## Ag2CuSnS4 (I-4)
r2SCAN+D3(BJ)-ATM+SOC results
density of states within about 0.4 eV of the Fermi energy: 0.566 states/eV per atom

## CuY3Zn2 (P4/mmm)
HSE06 hybrid DFT results
density of states within about 0.4 eV of the Fermi energy: 0.611 states/eV per atom

## Ag4MgY3 (P4/mmm), Sr-on-Y substitution (site 3 of 3), 1 in every 12 substituted
r2SCAN+SOC results
density of states within about 0.4 eV of the Fermi energy: 0.682 states/eV per atom

## FeMn4Ni5 (C2/m)
DFT (PBEsol) results
density of states within about 0.4 eV of the Fermi energy: 0.996 states/eV per atom
degree of spin polarisation around EF: -54.92 %
maximum atom-resolved spin moment: 3.381 μB

## CuNb2Se6, Sb-on-Se substitution (site 2 of 3) in a sheet, 1 in every 18 substituted
r2SCAN+rVV10 results
density of states within about 0.4 eV of the Fermi energy: 0.380 states/eV per atom

## Ca2CuO3 (Immm)
r2SCAN+D4 results
density of states within about 0.4 eV of the Fermi energy: 0.126 states/eV per atom

## MoTe4Ti (P-3m1), Bi-on-Te substitution (site 1 of 4), 1 in every 24 substituted
vdW-DF2 results
density of states within about 0.4 eV of the Fermi energy: 0.451 states/eV per atom

## CeOsSi3 (I4mm)
r2SCAN meta-GGA results
remark: doubtful
density of states within about 0.4 eV of the Fermi energy: 1.184 states/eV per atom

## In3Pd2 (P-3m1), Y-on-Pd substitution, with 5.56% yttrium
HSE06 hybrid DFT results
density of states within about 0.4 eV of the Fermi energy: 0.269 states/eV per atom

## AuCCoLa2 (P4/mmm)
mBEEF results
density of states within about 0.4 eV of the Fermi energy: 0.557 states/eV per atom

## Pt5S3Se6Te (P3m1), neutral S interstitial, 45-atom cell
DFT-LDA results
density of states within about 0.4 eV of the Fermi energy: 0.258 states/eV per atom

## N7Nb4Ta3 (Amm2), Hf-on-Nb substitution (site 4 of 4), with 12.5% hafnium
r2SCAN meta-GGA results
density of states within about 0.4 eV of the Fermi energy: 0.205 states/eV per atom

## Nb3Ge2 (P4/mbm)
WC results
density of states within about 0.4 eV of the Fermi energy: 0.586 states/eV per atom

## AlAsIn2N2 (Imm2), neutral antisite N on the As sublattice, 30 atoms per supercell
DFT-LDA results
density of states within about 0.4 eV of the Fermi energy: 0.059 states/eV per atom

## In3Ir (Cmcm), neutral missing Ir atom, 24 atoms per supercell
DFT (PBEsol) results
density of states within about 0.4 eV of the Fermi energy: 0.371 states/eV per atom

## Pb6S5 (C2/m)
N12 results
density of states within about 0.4 eV of the Fermi energy: 0.178 states/eV per atom

## Co3Mn5 (Cmmm)
r2SCAN meta-GGA results
density of states within about 0.4 eV of the Fermi energy: 1.023 states/eV per atom
degree of spin polarisation around EF: -20.08 %
maximum atom-resolved spin moment: 3.255 μB

## FeNb5 (P4/mmm)
DFT (PBEsol) results
density of states within about 0.4 eV of the Fermi energy: 0.996 states/eV per atom
degree of spin polarisation around EF: 5.92 %
maximum atom-resolved spin moment: 1.018 μB

## AgTi12Zn3 (P4/mmm)
HISS results
density of states within about 0.4 eV of the Fermi energy: 0.822 states/eV per atom

## Al4MoRu5 (P4/mmm)
TM results
density of states within about 0.4 eV of the Fermi energy: 0.692 states/eV per atom

## Ge4La3Pt2 (C2/m)
DFT (PBEsol) results
density of states within about 0.4 eV of the Fermi energy: 0.532 states/eV per atom
G_Hill: 45.61 GPa
Young's modulus E in the Hill approximation: 117.6 GPa
Poisson's ratio (Hill): 0.290

## CuHf3 (P4/mmm), Ni-on-Cu substitution, 1 in every 8 substituted
HSE06 hybrid DFT results
density of states within about 0.4 eV of the Fermi energy: 0.702 states/eV per atom

## AlCa4Sn3 (C2/c), Zr-on-Ca substitution, 1 in every 16 substituted
r2SCAN+D3(BJ)-ATM results
density of states within about 0.4 eV of the Fermi energy: 0.300 states/eV per atom

## Nb2O6SrTa2 (P4/mmm)
r2SCAN meta-GGA results
density of states within about 0.4 eV of the Fermi energy: 0.211 states/eV per atom

## Sr2MgAu3Al4 (P-4m2), neutral Au vacancy (4-fold site), 30-atom cell
HSE06 hybrid DFT results
density of states within about 0.4 eV of the Fermi energy: 0.426 states/eV per atom

## Rh6Mg4InGa (I4/mmm)
r2SCAN meta-GGA results
density of states within about 0.4 eV of the Fermi energy: 0.411 states/eV per atom
excess enthalpy over a mechanical mixture of P4/mmm Rh3Mg2In and P4/mmm Rh3Mg2Ga: 17.54 meV/atom

## La3CoAl3Sn2 (P31m), neutral La vacancy, 27-atom cell
DFT-LDA results
density of states within about 0.4 eV of the Fermi energy: 0.573 states/eV per atom

## delafossite CoO2Pd (R-3m), Sc-on-Co substitution, 1 in every 7 substituted
HISS results
density of states within about 0.4 eV of the Fermi energy: 0.075 states/eV per atom

## FeSn2 (Fmmm)
DFT-LDA results
density of states within about 0.4 eV of the Fermi energy: 0.536 states/eV per atom
maximum atom-resolved spin moment: 1.942 μB
measured: FeSn2 (I4/mcm): ordered moment = 1.7 μB (for Fe, 5 K, magnetic structure in MAGNDATA)

## SbSc (P6_3/mmc), neutral antisite Sc on the Sb sublattice (site 2 of 2), 32 atoms per supercell
rMS-RPBEl results
density of states within about 0.4 eV of the Fermi energy: 0.447 states/eV per atom

## OTi12Zr6 (R-3m)
GAM results
density of states within about 0.4 eV of the Fermi energy: 1.218 states/eV per atom

## MAX-phase InNZr2, F-on-N substitution, 1 in every 8 substituted
HSE06 hybrid DFT results
density of states within about 0.4 eV of the Fermi energy: 0.344 states/eV per atom